Computed values

1. CuAg2PO4 (P1): DFT-PBEsol mean electron mass 1.06 m_e
2. CuTaTe2 (P21/m): DFT-r2SCAN density 9.240 g/cm³, mean distance to the nearest neighbour 2.627 Å, lattice constant a 6.727 Å, lattice constant b 3.847 Å, lattice constant c 7.309 Å, β of the conventional cell 108.3 °
3. AgLa3N3 (P4/mmm): DFT-PBEsol volume 18.0 Å³/atom
4. ordered PbSe0.8Te0.2 (P-6m2): PET-OMat-S (machine-learned potential) lowest optical phonon at the zone centre (negative if imaginary) -27.00 cm⁻¹
5. TiCr2AlC2 (P63/mmc): DFT-PBEsol lattice constant a 2.879 Å, lattice constant c 17.68 Å, density 5.307 g/cm³, mean distance to the nearest neighbour 2.096 Å; vs measured: a = 2.926, c = 17.867 Å (295 K, powder X-ray diffraction), density = 5.04 g/cm³ (ceramic)
6. RuPd3 (Pm-3m): DFT-PBEsol volume 14.2 Å³/atom
7. ordered CoSi0.5Ge0.5 (Cm), -0.8% [001] uniaxial strain: DFT-r2SCAN density of states within about 0.2 eV of the Fermi level 0.522 states/eV per atom, energy relative to the unstrained cell 0.787 meV/atom, uniaxial stress, positive in tension -2.508 GPa
8. ordered FeCl0.5I2.5 (Amm2): rev-vdW-DF2 density of states within about 0.2 eV of the Fermi level 0.978 states/eV per atom, spin polarisation near the Fermi level 19.03 %, largest spin moment on one atom 3.260 μB
9. Pt2Ni3TiAl6 (Amm2): DFT-PBEsol (remark: doubtful: the average over energy may be far from the value at the Fermi level itself, and can even change the other way) density of states within about 0.4 eV of the Fermi level 0.477 states/eV per atom
10. SnNiPt2 (P4/mmm): DFT-PBEsol energy of formation -0.38 eV/atom
11. Co3Fe3Mn2Hf4 (P-1): DFT-r2SCAN calculated band gap 0.00 eV
12. BaSbTe2F (C2/m): rVV10 volume 32.1 Å³/atom